DFT results

- CrVO4-type PVO4 (space group Cmcm), spins ferromagnetic: DFT (PBEsol) volume per atom 10.6 Å³ per atom [experiment: PVO4 (Cmcm): volume 10.65 Å³/atom (diffraction)]
- beta-InSe: PBE+D3(BJ) volume per atom 29.5 Å³ per atom
- ZnHgAsBr (space group P3m1, No. 156): DFT (LDA) volume per atom 26.1 Å³ per atom
- NbReS4 (space group P-6m2, No. 187): rev-vdW-DF2 volume per atom 18.4 Å³ per atom
- Ge2N2O (space group Cmc2_1, No. 36): DFT (PBE) volume per atom 14.3 Å³ per atom [experiment: volume 13.68 Å³/atom (diffraction)]
- ordered Mg0.5Zn0.5O (space group Pm, No. 6): rigid-ion Morse (force field) volume per atom 11.8 Å³ per atom
- MgCdZnO3 (space group P2_1, No. 4), under biaxial strain of +3% in the (001) plane: MACE-MPA-0+D3(BJ) (machine-learned potential) volume per atom 13.3 Å³ per atom
- In3GaN3As (space group P3m1, No. 156): DFT (PBEsol) volume per atom 17.0 Å³ per atom